Computed values

Q: What does PBEsol give for low-pressure magnesium boron nitride?
A: The volume is 12 Å³ per atom.
Experiment gives it a volume of 12.46 Å³/atom (diffraction).

Task: estimate the r2SCAN result for Al8FeRu3 (Immm, orthorhombic).
Answer: DOS near EF (about ±0.4 eV) 0.204 states/eV per atom, polycrystalline shear modulus in the Voigt-Reuss-Hill approximation 133.8 GPa, E_VRH 321.5 GPa, maximum phonon frequency at Γ (simulation cell) 463.5 cm-1, mixing energy relative to RuAl2 and FeAl2 in the I4/mmm structure 10.30 meV/atom and Poisson's ratio from the Hill-averaged bulk and shear moduli 0.201

Task: estimate the r2SCAN+SOC result for Al9CuTi2 (P-3m1, trigonal).
Answer: DOS near EF (about ±0.4 eV) 0.385 states/eV per atom

Q: What does HSE06 give for LaCo2SnSi (I4mm) (on the lattice of LaCo2SiGe)?
A: The calculated bandgap is 0.0 eV.

Q: What does HISS give for PtSi2 (Fm-3m, cubic)?
A: The DOS near EF (about ±0.2 eV) is 0.167 states/eV per atom and the average Fermi velocity is 8.953 10⁵ m/s.

Q: What does BLYP give for AlCo3Ti2 (P4/mmm, tetragonal)?
A: The DOS near EF (about ±0.2 eV) is 0.872 states/eV per atom, the degree of spin polarisation around EF is 19.00 % and the maximum site-projected spin moment is 0.733 μB.

Task: estimate the r2SCAN result for Mo2N (Pmmn).
Answer: volume 12 Å³ per atom
In the lab, Mo2N (I41/amd) shows a volume of 11.76 Å³/atom (diffraction).

Q: What does PBEsol give for CdBeZn2S4 (P3m1)?
A: The min. optical phonon freq. at Γ (imag. as negative) is 43.18 cm-1, the average high-frequency dielectric constant is 5.966, the direction-averaged n(0) is 2.442 and the Δn (ne − no) is 0.087.